First-principles data

Q: What does PBE give for ordered Sn₀.₅Si₀.₅O₂(010) surface (No. 65) (13.0 Å film)?
A: The electron affinity is 5.9 eV.

Q: What does PBE0+D3(BJ) give for Na₃Ag₂Cl₅(010) surface (No. 71) (5.5 Å film)?
A: The electron affinity is 2.1 eV.

Task: estimate the TPSS result for a sheet of HfSe₂.
Answer: electron affinity 5.0 eV

Q: What does r²SCAN give for a sheet of PtS₂ (No. 164) (5 layers)?
A: The electron affinity is 5.0 eV.

Task: estimate the PBE0@PBE result for a sheet of MgSbS₃.
Answer: electron affinity 4.2 eV

Q: What does PBE+D3(BJ) give for a sheet of Sb2Te3 (Pnma) (2 layers)?
A: The electron affinity is 4.1 eV.

Task: estimate the PBEsol result for the (100) surface of SnGe4Si (Imm2) (8.2 Å film, hydrogen-capped).
Answer: electron affinity 3.7 eV

Task: estimate the LDA result for a sheet of GeSb₂Se₄ (No. 160) (1 layer) (remark: doubtful).
Answer: electron affinity 5.1 eV

Q: What does vdW-DF-C09 give for orthorhombic perovskite SrHfO₃(100) surface (No. 62) (8.7 Å film)?
A: The electron affinity is 2.0 eV.

Task: estimate the WC result for a sheet of WMoS₃Se (remark: doubtful).
Answer: electron affinity 4.3 eV

Experiment gives CdTe (F-43m) an electron affinity of 4.28 eV.
Q: What does r²SCAN give for CdTe(110) surface (11.7 Å film)?
A: The electron affinity is 3.9 eV.

Q: What does PBE+rVV10L give for the (100) surface of TaNbO5 (Pmn21) (5.8 Å film)?
A: The electron affinity is 3.9 eV.

Q: What does rev-vdW-DF2 give for a sheet of SnZnS₂ (No. 160) (2 layers) (remark: doubtful)?
A: The electron affinity is 4.5 eV.

Q: What does PBE0@PBE give for a sheet of Ga3Te2Se (Cm) (2 layers) (remark: doubtful)?
A: The electron affinity is 3.0 eV.

As measured, ZnSe (cubic, F-43m) has an electron affinity of 4.09 eV.
Task: estimate the HSEsol result for the (10-10) surface of wurtzite ZnSe (P63mc) (6.9 Å film).
Answer: electron affinity 3.5 eV

Q: What does PBE give for Bi₂Sb₂Se₃Te₃(010) surface (No. 8) (4.2 Å film)?
A: The electron affinity is 3.6 eV.